## BaTi4Tc6As2 (space group P4/mmm)
a learned potential, on a structure that the potential relaxed and DFT didn't results
MLIP-relaxed volume (no DFT relaxation): 17.38 A^3/atom
ΔEf with both energy and relaxation from an ML potential instead of DFT: -0.418 eV atom⁻¹
energy relative to competing phases from a machine-learning potential, on a geometry optimized with the potential but not with DFT: 211 meV/atom

## Hf2NbMo2C4H (space group C2/m, no. 12)
PBEsol results
density: 10.52 g/cm³
formation energy with respect to competing phases: 95 meV/atom
D(EF): 0.35 per eV per atom

## ZnV2O6 (space group Pbcn), (010) surface
r2SCAN+rVV10 results
ionization energy (IE) calculated with a semilocal XC functional: 8.67 eV
electron affinity χ from a semilocal functional: 6.23 eV

## CaTbAlTe4 (space group Pnma), (101) surface
r2SCAN+rVV10 results
γ_surf: 0.51 J m⁻²

## ScZnCuS3 (space group R3m, no. 160)
r2SCAN results
formation energy: -1.31 eV atom⁻¹

## ordered Cd0.5Zn0.5Te (space group P-4m2, no. 115)
HSEsol results
theoretical smallest direct band-gap energy Eg,dir: 1.75 eV
density: 5.82 g/cm³
formation energy with respect to competing phases: 11 meV/atom

## LuNiGe (space group Pnma)
r2SCAN results
bulk modulus: 125 GPa

## YNaCs2H6 (space group Fm-3m, no. 225)
an estimate of Ce³⁺'s light (PBEsol ΔSCF and a learned potential's force constants) results
estimated Stokes shift for trivalent cerium: 0.24 eV
estimated PL linewidth of each Ce(III) doublet component at T = 300 K: 311 meV

## dipotassium peroxide (space group Cmce, no. 64)
r2SCAN results
theoretical band gap: 2.95 eV

## VLi4Na2SbS8 (space group P-42m, no. 111)
r2SCAN+rVV10 results
theoretical band gap: 1.82 eV

## ThMo6Te8 (space group R-3)
r2SCAN results
bulk modulus: 70 GPa

## Zr5Mg2O12(10-1) surface (space group P-1, no. 2)
r2SCAN results
ionization potential: 6.66 eV